Bi2O3 (Pccn): calculated and measured properties

### Volume
| source | value | notes |
|---|---|---|
| lab | 17.62 Å³/atom | 293 K, diffraction |
| hybrid DFT (HSE06) | 19.2 Å³/atom | calculated |
| DFT-PBE | 20.08 Å³/atom | calculated |